PBE+D3 run on Cd5SSe4 (Imm2), neutral Li interstitial, 30-atom cell finished: calculated widest DOS gap near the Fermi level EF = 0.600 eV, calculated energy gap between occupied and unoccupied states = 0.000 eV
r²SCAN run on InGaSeTe (R3m) finished: average electron effective mass = 0.12 m₀
r2SCAN+D4 run on metallic silver(0001) slab (No. 166), film thickness 21.3 Å (remark: doubtful) finished: work function = 4.48 eV [measured: Ag (Fm-3m): work function = 4.35 eV (UPS)]
r²SCAN run on chromium gallium carbide MAX phase finished: average DOS within approximately ±0.4 eV of the Fermi level = 0.820 states/eV per atom